{"formula": "ordered Sn₀.₂₅Si₀.₇₅", "sg": "#8", "xc": "PBEsol", "B0 [GPa]": 74}
{"formula": "VNbO₄", "sg": "#65", "xc": "PBE", "magnetization M [μB/atom]": 0.31}
{"formula": "4H-SnS₂", "case": "nanosheet, N = 3 layers", "xc": "r2SCAN+D3(BJ)", "EA [eV]": 5.25, "observed": "SnS2 (P-3m1): electron affinity = 4.24 eV"}
{"formula": "Nb₂CN", "sg": "#44", "case": "S_N defect, S doping level: 25%", "xc": "PBE", "average DOS within approximately ±0.4 eV of the Fermi level [states/eV per atom]": 0.460}
{"formula": "α-GeSe", "sg": "Pnma", "case": "sheet, 2 layers", "xc": "rev-vdW-DF2", "ionization potential [eV]": 4.71, "observed": "GeSe (orthorhombic (GeS-type, Pnma)): ionisation energy = 5.47 eV (photoemission)"}
{"formula": "ZrMoS4", "sg": "P-6m2", "case": "I substituting for S (next to 3 Zr), under -1.6% of biaxial strain in the (0001) plane, 1 in 16", "xc": "PBE+D3(BJ)", "energy of substitution [eV]": 0.36}
{"formula": "TiWAl₄", "sg": "#38", "xc": "EAM (force field)", "B0 [GPa]": 72}
{"formula": "α-Si₃N₄", "sg": "#159", "case": "Bi_Si defect (site 1 of 2), 1 out of 12", "xc": "PBE", "lattice parameter a [Å]": 7.974, "unit-cell edge length c [Å]": 5.766, "doped-site bond distance d_avg, averaged over the 4 nearest neighbours [Å]": 2.149, "volume change per atom [%]": 5.674}
{"formula": "ordered Ga₀.₅Al₀.₅As(11-20) surface", "sg": "#156", "case": "4.0 Å slab", "xc": "HSE06@PBE", "EA [eV]": 3.44}
{"formula": "SrCaSi", "sg": "#62", "case": "As_Si defect, As doping level: 25%", "xc": "AM05", "calculated maximum gap around the Fermi energy [eV]": 0.334, "calculated energy gap between occupied and unoccupied states [eV]": 0.000}
{"formula": "MoGeSi", "sg": "#107", "case": "v_Si⁰ defect, 27-atom simulation cell", "xc": "PBE", "mean outward NN displacement Δr around the defect [Å]": -0.002, "maximum host-atom displacement Δr_max [Å]": 0.192}
{"formula": "B3 BeS", "xc": "HSE06@PBE", "calculated Eg^dir [eV]": 6.878}